Experimentally, BiSbO4 (C2/c) has a volume of 12.86 Å³/atom (293 K, diffraction). According to AM05, BiSbO4 [#88] has an average volume per atom of 14 Å³/atom.
According to hybrid DFT (HSE06), Mo2C [Pnnm] has an average volume per atom of 12 Å³/atom.
At the SG4 level, Ru3WO8 [Immm] shows an average volume per atom of 11 Å³/atom.
At the DFT (PBEsol) level, TlCdInI2Br4 [#5] shows an average volume per atom of 36 Å³/atom.
According to PET-MAD-S 1.6 (machine-learned potential), In7As2Sb5 [#160] (-1.5% uniaxial strain along [11-20]) has an average volume per atom of 33 Å³/atom.
At the DFT-LDA level, CuGeNS [#186] shows an average volume per atom of 19 Å³/atom.
At the r2SCAN+rVV10 level, barium vanadium nitride (BaVN2) [#129] shows an average volume per atom of 15 Å³/atom.
At the DFT (PBEsol) level, SrLuSb [I4/mmm] shows an average volume per atom of 31 Å³/atom.
According to hybrid DFT (HSE06), In4N3Sb [R3m] has an average volume per atom of 20 Å³/atom.
According to mBEEF, HfTiMoPt [I4/mmm] has an average volume per atom of 16 Å³/atom.
According to DFT (PBEsol), CuHg2GaTeS3 [Cm] has an average volume per atom of 24 Å³/atom.
At the PET-MAD-S 1.6 (machine-learned potential) level, Cd3Zn3SeTe5 [#156] (at 2 GPa) shows an average volume per atom of 29 Å³/atom.